{"compound": "TiGe", "space_group": "Immm", "method": "PBEsol", "volume per atom [Å³/atom]": 16.2}
{"compound": "cubic BN", "system": "+2.4% biaxial strain in the (110) plane", "method": "HSE06+BSE", "refractive index at λ = 589 nm from the Bethe–Salpeter equation": 2.261, "expt.": "unstrained BN (cubic, F-43m): refractive index = 2.12"}
{"compound": "SrCaGe2Se4", "space_group": "P2/m", "method": "PBEsol", "volume per atom [Å³/atom]": 24.8}
{"compound": "LaIr2Al3", "space_group": "P6/mmm, #191", "method": "LDA", "volume per atom [Å³/atom]": 17.4}
{"compound": "Hf2Ti3Mn", "space_group": "R-3m, #166", "method": "MACE-MPA-0 (machine-learned potential)", "volume per atom [Å³/atom]": 17.3}
{"compound": "Ba4MgSn", "space_group": "P4/mmm", "method": "HSE06", "lowest q = 0 optical phonon frequency ν_opt (minus sign if imaginary) [cm^-1]": 24.69}
{"compound": "VSe2", "space_group": "R3m, #160", "method": "r2SCAN+D3(BJ)", "remark": "without LO-TO splitting", "maximum zone-center phonon frequency (no LO-TO splitting) [cm^-1]": 356}
{"compound": "kesterite Cu2ZnSnS4", "system": "-3% uniaxial strain along [001]", "method": "vdW-DF-cx", "volume per atom [Å³/atom]": 20.0, "expt.": "unstrained Cu2ZnSnS4 (I-4): volume = 20.02 Å³/atom (293 K, diffraction)"}
{"compound": "BaCaAu2", "space_group": "P4/mmm", "method": "LAK", "remark": "doubtful", "avg. Fermi velocity vF [10⁵ m/s]": 4.743}
{"compound": "HfZrTiS6", "space_group": "Cm", "method": "rVV10", "reciprocal of the direction-averaged inverse hole effective mass [mₑ]": 0.647, "maximum zone-centre phonon frequency ω_max of the modelled cell [cm^-1]": 333.9}
{"compound": "AlBP2", "space_group": "P3m1, #156", "system": "at 3 GPa", "method": "PET-OMAD-S (machine-learned potential)", "average lattice thermal conductivity at 300 K [W m⁻¹ K⁻¹]": 60.53, "κph(300 K) perpendicular to the c axis [W m⁻¹ K⁻¹]": 65.19, "lattice thermal conductivity κL along c at 300 K [W m⁻¹ K⁻¹]": 51.20, "directionally averaged lattice thermal conductivity at 300 K without isotope scattering [W m⁻¹ K⁻¹]": 61.51}
{"compound": "KNaYScS4", "space_group": "P2/m", "method": "r2SCAN", "remark": "without LO-TO splitting", "maximum zone-center phonon frequency (no LO-TO splitting) [cm^-1]": 307}
{"compound": "Lu2Al2GaN5", "space_group": "R-3m, #166", "method": "PBEsol", "K0 [GPa]": 214}
{"compound": "fct FePt", "method": "r2SCAN+SOC", "calculated band gap [eV]": 0.00}
{"compound": "cristobalite-type AlPO4", "space_group": "I-4, #82", "method": "HSE06", "calculated band gap [eV]": 7.53, "expt.": "AlPO4 (phase not stated): optical gap = 8.1 eV"}
{"compound": "InAl3P2Sb2", "space_group": "R3m, #160", "method": "PBEsol+D3(BJ)+SOC", "reciprocal of the direction-averaged inverse hole effective mass [mₑ]": 0.199, "GH [GPa]": 32.11, "Young's modulus (Voigt–Reuss–Hill average) [GPa]": 83.01, "second-order elastic constant C11 [GPa]": 116.0, "second-order elastic constant C12 [GPa]": 44.44}
{"compound": "ScZrBi", "space_group": "P4/nmm, #129", "method": "r2SCAN", "lowest q = 0 optical phonon frequency ν_opt (minus sign if imaginary) [cm^-1]": 64.42}
{"compound": "Sn5Ge4Si", "space_group": "Imm2", "system": "at 4 GPa", "method": "PBEsol", "lowest q = 0 optical phonon frequency ν_opt (minus sign if imaginary) [cm^-1]": 23.43}
{"compound": "Ta2PdSb3", "space_group": "P-4m2, #115", "method": "PET-OMAD-S (machine-learned potential)", "GH [GPa]": 61.42, "Young's modulus (Voigt–Reuss–Hill average) [GPa]": 161.7, "second-order elastic constant C11 [GPa]": 187.2, "second-order elastic constant C12 [GPa]": 139.9, "second-order elastic constant C13 [GPa]": 106.5, "second-order elastic constant C33 [GPa]": 242.0}
{"compound": "MgSnPAs", "space_group": "R3m, #160", "method": "MACE-MPA-0 (machine-learned potential)", "K0 [GPa]": 47}
{"compound": "ScInAl2N4", "space_group": "I-4, #82", "method": "DD-r2SCANH", "calculated minimum direct band gap [eV]": 4.401}
{"compound": "HfZr4MoN6", "space_group": "P3m1, #156", "method": "r2SCAN-L", "volume per atom [Å³/atom]": 11.7}
{"compound": "Cu2GaBSe4", "space_group": "I-4, #82", "method": "LAK", "remark": "doubtful: it includes the strain energy of another functional's geometry", "heat of formation [eV atom⁻¹]": -0.38}
{"compound": "CaRuPdIn", "space_group": "F-43m, #216", "method": "PET-OMat-S (machine-learned potential)", "longitudinal sound speed in the polycrystalline material [km s⁻¹]": 4.345, "polycrystalline shear wave velocity [km s⁻¹]": 2.277, "elastic-constant Debye temperature TD [K]": 285.9}